Computed values

At the r2SCAN level, the (111) surface of antiperovskite Mn3CuN (Pm-3m) shows a work function φ of 4.64 eV.
At the r2SCAN level, SnTaTi2 (Fm-3m) shows a volume of 17.8 Å³/atom.
At the the study of adsorption in HSE06+D4 (starting from r2SCAN+rVV10's structures) level, Ga2BaTe2Se2(0 1 1) (Cccm) shows an oxygen adsorption energy E_ads at the HSE06-D4 level of 1.15 eV, a sulfur adsorption energy E_ads at the HSE06-D4 level of -0.24 eV and a ΔE_O* − ΔE_S* at the HSE06-D4 level of 1.394 eV.
According to r2SCAN, In3TlSe4 (I422) has a conduction-band density of states effective mass of 0.42 m0, a density of states effective mass of holes mdh of 0.61 m0, a closest approach in energy of the next band to the lowest conduction band in the vicinity of the CBM of 1.58 eV, an effective electron mass mn* in the direction of lowest mass of 0.35 m0, a heaviest principal electron mass of 0.47 m0 and a splitting between the spin-up and spin-down conduction band minima of 0.00 eV.
At the HSE06 level, Ag2HgGeSeS3 (P1) shows a calculated band gap Eg of 1.58 eV.
At the HSE06 level, WYN2 (P-1) shows a calculated direct band gap of 0.91 eV.
According to r2SCAN, Al2Zn3Te6(1 1 -1) (C2) has an E_surf of 0.40 J/m^2.
In experiments on Nb2O5 (orthorhombic T-phase, Pbam), the band gap is 3.42 eV (powder, UV-vis spectroscopy). In experiments on Nb2O5 (phase not stated), the density is 4.55 g/cm³. At the HSE06 level, Nb2O5 (C2/m) shows a calculated direct band gap of 4.29 eV, a mass density of 3.55 g/cm^3 and an energy above the lowest-energy combination of other phases of 84 meV per atom.
According to r2SCAN, Bi4O9B2(1 1 0) (P2_1/c) has an E_surf of 0.55 J/m^2.
At the r2SCAN+rVV10 level, CdC4HO4N3·2H2O(0 0 1) (P2_1/c) shows an E_surf of 0.42 J/m^2.
Experimentally, Ga2Se3 (β, Cc) has a band gap of 2.04 eV (77 K, indirect, electroabsorption). According to r2SCAN, Ga2Se3 (C2/c) has a calculated band gap Eg of 1.75 eV.
At the r2SCAN level, V15TaP64 (C2) shows a largest atom-resolved magnetic moment of 1.70 Bohr magnetons and a magnetisation μ0M of 0.00 T.